Calculated properties

1. TlGaSeTe in No. 69: GGA-PBE unit cell dimension a 6.752 Å, cell length b 11.86 Å, lattice constant c 12.09 Å, mass density 6.596 g/cm^3, average nearest-neighbor distance ⟨d_NN⟩ 2.750 Å
2. Pb₂BiVO₆ in No. 123, pressurized to 6 GPa: GGA-PBEsol (remark: not the ground state) unit cell dimension a 4.092 Å, lattice constant c 8.008 Å, mass density 9.540 g/cm^3, average nearest-neighbor distance ⟨d_NN⟩ 2.095 Å, shortest bond length from V to its first coordination sphere 1.791 Å, maximum distance from V to its first-shell neighbors 1.791 Å
3. ordered Ge₀.₂₅Si₀.₇₅C in No. 156: GGA-PBEsol unit cell dimension a 3.116 Å, lattice constant c 10.20 Å, mass density 3.967 g/cm^3, average nearest-neighbor distance ⟨d_NN⟩ 1.895 Å, shortest bond length from C to its first coordination sphere 1.876 Å, maximum distance from C to its first-shell neighbors 1.990 Å
4. PbGe₃Si₂N₈ in No. 6: GGA-PBE unit cell dimension a 7.993 Å, cell length b 3.108 Å, lattice constant c 8.157 Å, mass density 5.509 g/cm^3, average nearest-neighbor distance ⟨d_NN⟩ 1.817 Å, conventional unit-cell parameter β 118.0 °
5. BaZrO2Se in P4/mmm: GGA-PBEsol unit cell dimension a 4.262 Å, lattice constant c 5.302 Å, mass density 5.854 g/cm^3, average nearest-neighbor distance ⟨d_NN⟩ 2.412 Å, shortest bond length from Se to its first coordination sphere 2.651 Å, maximum distance from Se to its first-shell neighbors 2.651 Å
6. In2SSe2 in P-3m1, -2% biaxial strain in the (0001) plane: r²SCAN+D3(BJ) unit cell dimension a 3.827 Å, lattice constant c 9.543 Å, mass density 5.758 g/cm^3, average nearest-neighbor distance ⟨d_NN⟩ 2.654 Å, shortest bond length from In to its first coordination sphere 2.609 Å, maximum distance from In to its first-shell neighbors 2.832 Å
7. Na₃BiO₄ in No. 65, -1.6% biaxial strain parallel to (001): GGA-PBEsol unit cell dimension a 6.605 Å, cell length b 9.256 Å, lattice constant c 3.332 Å, mass density 5.575 g/cm^3, average nearest-neighbor distance ⟨d_NN⟩ 2.207 Å, shortest bond length from Na to its first coordination sphere 2.320 Å
8. Ta₂VNbO₁₀ in No. 38, pressurized to 10 GPa: GGA-PBE unit cell dimension a 6.827 Å, cell length b 6.864 Å, lattice constant c 8.936 Å, mass density 5.281 g/cm^3, average nearest-neighbor distance ⟨d_NN⟩ 1.805 Å, shortest bond length from Ta to its first coordination sphere 1.842 Å
9. TaSbO₅ in No. 65, pressurized to 5 GPa: GGA-PBE unit cell dimension a 7.500 Å, cell length b 9.104 Å, lattice constant c 7.488 Å, mass density 4.971 g/cm^3, average nearest-neighbor distance ⟨d_NN⟩ 1.898 Å, shortest bond length from Ta to its first coordination sphere 1.863 Å
10. Mo₂CoS₄ in No. 12: GGA-PBEsol unit cell dimension a 12.15 Å, cell length b 3.159 Å, lattice constant c 5.847 Å, mass density 6.175 g/cm^3, average nearest-neighbor distance ⟨d_NN⟩ 2.300 Å, conventional unit-cell parameter β 114.7 ° [measured: a = 13.091, b = 3.277, c = 5.897 Å (diffraction, on the paper's own axes)]
11. Ni5Cu3Al4 in P3m1, at 20 GPa: GGA-PBEsol unit cell dimension a 3.895 Å, lattice constant c 9.608 Å, mass density 7.788 g/cm^3, average nearest-neighbor distance ⟨d_NN⟩ 2.361 Å, shortest bond length from Al to its first coordination sphere 2.333 Å, maximum distance from Al to its first-shell neighbors 2.852 Å
12. Mn3Ir2Pt3 in Ibam: GGA-PBE unit cell dimension a 5.409 Å, cell length b 10.83 Å, lattice constant c 7.821 Å
13. OsPAs in Pmn21: GGA-PBE unit cell dimension a 2.996 Å, cell length b 5.310 Å, lattice constant c 6.089 Å, mass density 10.15 g/cm^3, average nearest-neighbor distance ⟨d_NN⟩ 2.362 Å
14. MgNiTi₂O₆ in No. 146, pressurized to 7.5 GPa: GGA-PBEsol unit cell dimension a 4.969 Å, lattice constant c 13.52 Å, mass density 4.736 g/cm^3, average nearest-neighbor distance ⟨d_NN⟩ 1.885 Å, shortest bond length from Ti to its first coordination sphere 1.855 Å, maximum distance from Ti to its first-shell neighbors 2.075 Å
15. Pt₃Ta₂Se₈ in No. 55, -3% biaxial strain parallel to (001): GGA-PBEsol unit cell dimension a 10.53 Å, cell length b 14.58 Å, lattice constant c 3.587 Å, mass density 9.527 g/cm^3, average nearest-neighbor distance ⟨d_NN⟩ 2.468 Å, shortest bond length from Pt to its first coordination sphere 2.408 Å
16. BaPbTi₂O₆ in No. 123, pressurized to 10 GPa: GGA-PBEsol unit cell dimension a 3.885 Å, lattice constant c 7.760 Å, mass density 7.603 g/cm^3, average nearest-neighbor distance ⟨d_NN⟩ 2.097 Å, shortest bond length from Ti to its first coordination sphere 1.919 Å, maximum distance from Ti to its first-shell neighbors 1.961 Å
17. Ti₃HfCP₃ in No. 160, -4.5% strain applied along the [0001] axis: GGA-PBE unit cell dimension a 3.476 Å, lattice constant c 33.26 Å, mass density 6.113 g/cm^3, average nearest-neighbor distance ⟨d_NN⟩ 2.400 Å, shortest bond length from P to its first coordination sphere 2.443 Å, maximum distance from P to its first-shell neighbors 2.558 Å
18. LiZn₃B in No. 191: GGA-PBE unit cell dimension a 5.294 Å, lattice constant c 5.729 Å, mass density 5.108 g/cm^3, average nearest-neighbor distance ⟨d_NN⟩ 2.332 Å, shortest bond length from Li to its first coordination sphere 2.865 Å, maximum distance from Li to its first-shell neighbors 3.083 Å
19. ScCo₄Al₈ in No. 139, -0.8% biaxial strain parallel to (110): GGA-PBEsol unit cell dimension a 8.353 Å, lattice constant c 4.988 Å, mass density 4.738 g/cm^3, average nearest-neighbor distance ⟨d_NN⟩ 2.495 Å, shortest bond length from Sc to its first coordination sphere 2.796 Å, maximum distance from Sc to its first-shell neighbors 3.223 Å
20. ScTaNb₂Mn₂ in No. 44, -1% biaxial strain parallel to (001): GGA-PBEsol unit cell dimension a 5.044 Å, cell length b 5.329 Å, lattice constant c 7.037 Å, mass density 9.157 g/cm^3, average nearest-neighbor distance ⟨d_NN⟩ 2.641 Å, shortest bond length from Nb to its first coordination sphere 2.535 Å
21. ordered Ba₀.₇₅Sr₀.₂₅Te in No. 221: GGA-PBEsol unit cell dimension a 6.869 Å, mass density 5.175 g/cm^3, average nearest-neighbor distance ⟨d_NN⟩ 3.434 Å, shortest bond length from Ba to its first coordination sphere 3.434 Å, maximum distance from Ba to its first-shell neighbors 3.434 Å
22. La2FeAlO6 in P4/mmm: GGA-PBE unit cell dimension a 5.504 Å, lattice constant c 3.795 Å, mass density 6.594 g/cm^3, average nearest-neighbor distance ⟨d_NN⟩ 2.059 Å
23. KScTi₂O₆ in No. 123: GGA-PBE unit cell dimension a 3.876 Å, lattice constant c 7.675 Å, mass density 3.971 g/cm^3, average nearest-neighbor distance ⟨d_NN⟩ 2.072 Å
24. zincblende ZnTe: GGA-PBE unit cell dimension a 6.180 Å, mass density 5.430 g/cm^3, average nearest-neighbor distance ⟨d_NN⟩ 2.676 Å, closest interatomic contact involving zinc 2.676 Å [measured: a = 6.103 Å (cubic), density = 5.7 g/cm³ (zincblende)]
25. Ti2CN in Pmm2, -1.2% biaxial strain in the (100) plane: GGA-PBE unit cell dimension a 2.700 Å, cell length b 2.942 Å, lattice constant c 5.091 Å, mass density 5.000 g/cm^3, average nearest-neighbor distance ⟨d_NN⟩ 2.165 Å, shortest bond length from N to its first coordination sphere 2.163 Å
26. ordered In₀.₅Ga₀.₅Sb in No. 156, -2% biaxial strain parallel to (0001): GGA-PBE unit cell dimension a 4.442 Å, lattice constant c 7.545 Å, mass density 5.513 g/cm^3, average nearest-neighbor distance ⟨d_NN⟩ 2.723 Å, shortest bond length from Sb to its first coordination sphere 2.694 Å, maximum distance from Sb to its first-shell neighbors 2.865 Å
27. PdNb₂S₆, ultrathin sheet: GGA-PBEsol unit cell dimension a 3.230 Å, cell length b 17.95 Å, average nearest-neighbor distance ⟨d_NN⟩ 2.389 Å, z_max − z_min of the atomic positions 3.650 Å, shortest bond length from S to its first coordination sphere 2.323 Å, maximum distance from S to its first-shell neighbors 2.585 Å
28. Ge₂SbAlTe₅ in No. 156: rev-vdW-DF2 unit cell dimension a 4.183 Å, lattice constant c 16.93 Å, mass density 6.033 g/cm^3, average nearest-neighbor distance ⟨d_NN⟩ 2.907 Å
29. Ba₃Ti₂SnO₉ in No. 38, +0.8% strain applied along the [001] axis: GGA-PBE unit cell dimension a 4.070 Å, cell length b 17.30 Å, lattice constant c 5.815 Å, mass density 6.249 g/cm^3, average nearest-neighbor distance ⟨d_NN⟩ 2.148 Å, shortest bond length from Ti to its first coordination sphere 1.918 Å
30. NaInV₂O₆ in No. 15: PBE+U unit cell dimension a 10.93 Å, cell length b 10.26 Å, lattice constant c 6.048 Å, conventional unit-cell parameter β 106.0 °
31. TiNiSi₄ in No. 22: GGA-PBE unit cell dimension a 4.689 Å, cell length b 7.954 Å, lattice constant c 8.624 Å, mass density 4.521 g/cm^3, average nearest-neighbor distance ⟨d_NN⟩ 2.539 Å
32. TeSe5 in C2: GGA-PBE unit cell dimension a 7.835 Å, lattice constant c 10.42 Å, mass density 4.857 g/cm^3, average nearest-neighbor distance ⟨d_NN⟩ 2.451 Å, conventional unit-cell parameter β 91.12 °, shortest bond length from Se to its first coordination sphere 2.404 Å